Computed values

Cd₆Te₃SSe₂ [Cm, #8] was studied in r²SCAN, where its formation energy per atom equals -0.66 eV per atom.
Within PET-OMat-S (machine-learned potential), AlInTe₃ [Cm, #8] (remark: doubtful: it includes the strain energy of another functional's geometry) is found to have a formation energy per atom of -0.29 eV per atom.
Within RPBE, NbTaLi₂O₆ [R3̄, #148] (remark: doubtful: it includes the strain energy of another functional's geometry) is found to have a formation energy per atom of -2.43 eV per atom.
Within SevenNet-l3i5 (machine-learned potential), SnMgAs₂ [R3m, #160] is found to have a formation energy per atom of -0.28 eV per atom.
Within PET-OMat-S (machine-learned potential), Ga₂Sb₂SeSTe₄ [Imm2, #44] is found to have a formation energy per atom of -0.09 eV per atom.
Al₂In₄B₂SbAs₇ [Amm2, #38] was studied in r²SCAN, where its formation energy per atom equals -0.17 eV per atom.
Y2ScGaN4 [C2/m] was studied in GGA-PBEsol, where its formation energy per atom equals -1.38 eV per atom.
NiPdSi₂ [Pmc2₁, #26] was studied in GGA-PBEsol, where its formation energy per atom equals -0.60 eV per atom.
anatase-type zirconia was studied in TPSS (remark: doubtful: it includes the strain energy of another functional's geometry), where its formation energy per atom equals -3.48 eV per atom. Measurements on ZrO2 (monoclinic, P21/c) find a formation enthalpy of -258.5 kcal/mol (298 K).
Within r²SCAN, Sc3AlN4 [R-3m] is found to have a formation energy per atom of -1.95 eV per atom.
ZnMg₂ [C2/m, #12] was studied in GGA-PBEsol, where its formation energy per atom equals -0.02 eV per atom.
Within PET-MAD-S 1.6 (machine-learned potential), ZrSiC₂ [R3m, #160] is found to have a formation energy per atom of -0.05 eV per atom.
Within PBE+D3(BJ), AuInSe2 [R3m] is found to have a formation energy per atom of -0.21 eV per atom.
Within GGA-PBE, Ga₇Te₁₀ [R32, #155] is found to have a formation energy per atom of -0.34 eV per atom. Measurements on it find a formation enthalpy of -958 kJ/mol (relying on a tabulated enthalpy of Ga₂Te₃, at 298 K, by the electromotive force method).
silver subfluoride (Ag₂F) [P3̄m1, #164] was studied in SevenNet-l3i5 (machine-learned potential), where its formation energy per atom equals -0.73 eV per atom. In experiments on Ag2F (P-3m1), the formation enthalpy is -211 kJ/mol (298.15 K).
Nb₄CNS₂ [P3̄m1, #164] was studied in MACE-MPA-0 (machine-learned potential), where its formation energy per atom equals -0.91 eV per atom.